Computed values

Formula	Symmetry	System	Method	Remark	Result	lab value
cadmium antimonide	Pbca, no. 61	-3% (010) biaxial strain	DFT (PBE)	doubtful	E_strain 10.93 meV/atom	-
Pb2SiGeN4	P3m1, no. 156	+2% (0001) biaxial strain	r2SCAN+rVV10	-	E_strain 12.24 meV/atom; average in-plane normal stress (+ tensile, − compressive) 5.915 GPa	-
TaNbN2	Imm2, no. 44	-	AM05	-	volume per atom 10.7 Å^3/atom	-
Hf2SiN4	I-42d, no. 122	-	DFT (PBE)	-	CBM effective mass 0.56 m0	-
Pb3ZrTi2O9	Pmm2	-	hybrid DFT (HSE06)	-	theoretical band-gap energy 3.38 eV	-
Nb4S3Se5	P3m1, no. 156	-1.5% (0001) biaxial strain	PBE+D3(BJ)	-	cell length a 3.327 Å; cell length c 24.07 Å; calculated density 6.210 g cm⁻³; ⟨dNN⟩ 2.518 Å; d_min(Nb–first shell) 2.454 Å; largest Nb–ligand distance in the first coordination shell 2.592 Å	-
niobium phosphide	I41md, no. 109	+2.25% (001) biaxial strain	DFT (PBE)	without LO-TO splitting	top zone-centre optical mode 375 cm-1	unstrained NbP (non-centrosymmetric body-centred tetragonal (NbAs type), I41md): highest zone-centre phonon = 389.2 cm⁻¹ (single crystal, 300 K, polarized micro-Raman)
Hf4Ti3N7	C2/m, no. 12	-	DFT (LDA)	-	near-Fermi-level density of states (DOS, window half-width ≈ 0.4 eV) 0.378 states/eV per atom	-